Calculated properties

AlGeO3 (P-31m) by HSE06 → calculated lowest direct bandgap 5.04 eV, calculated Eg (with SOC) 5.04 eV, ρ 4.21 g cm⁻³, ΔE vs. competing phases 6 meV per atom
BaAs₂O₆ (C2/c) by HSE06 → calculated lowest direct bandgap 5.02 eV
B3 MgTe by HSE06 → calculated lowest direct bandgap 3.26 eV; vs experiment: band gap = 3.5 eV (quoted in the Experimental column of Table 1)
KErW₂O₈ (C2/c) by HSE06 (remark: 4f levels left out) → calculated lowest direct bandgap 5.15 eV
In₂GeS (I4̄2d) by HSE06 → calculated lowest direct bandgap 0.62 eV
tetragonal BaO₂ by HSE06 → calculated lowest direct bandgap 3.82 eV
Cu₂HgGeSeS₃ (Cm) by HSE06 → calculated lowest direct bandgap 1.02 eV, calculated Eg (with SOC) 1.01 eV, ρ 5.70 g cm⁻³, ΔE vs. competing phases 12 meV per atom
Sr₅Ga₆O₁₄ (P2₁/c) by HSE06 → calculated lowest direct bandgap 4.76 eV, calculated Eg (with SOC) 4.76 eV
TmAgW2O8 (P2/c) by HSE06 (remark: 4f levels left out) → calculated lowest direct bandgap 3.55 eV, calculated Eg (with SOC) 3.28 eV
IrOsSb₄C₆O₆F₂₆ (P1) by HSE06 → calculated lowest direct bandgap 2.04 eV
Mg3BN3 (P63/mmc) by PBE0 → calculated lowest direct bandgap 3.30 eV, ρ 2.41 g cm⁻³, ΔE vs. competing phases 36 meV per atom; vs experiment: density = 2.39 g/cm³ (hexagonal, Mg3BN3(I), low-pressure phase)
NaTaO₃ (R3c) by HSE06 → calculated lowest direct bandgap 4.42 eV; vs experiment: NaTaO3 (orthorhombic, Pnma): band gap = 4.1 eV (direct)
ZnIn₂Te₄ (I4̄) by HSE06 → calculated lowest direct bandgap 1.72 eV, calculated Eg (with SOC) 1.41 eV; vs experiment: smallest direct gap = 1.87 eV (reflectivity), band gap = 1.4 eV (roughly, a direct gap, at an unstated temperature, by optical absorption)
NaCuTe₂ (P2₁/c) by HSE06 → calculated lowest direct bandgap 1.33 eV, calculated Eg (with SOC) 1.00 eV
Ba₃TaAs₃O (Pnma) by HSE06 → calculated lowest direct bandgap 1.68 eV
Be₂PbSnP₄ (I4̄) by r²SCANh → calculated lowest direct bandgap 1.24 eV, ρ 4.80 g cm⁻³, ΔE vs. competing phases 104 meV per atom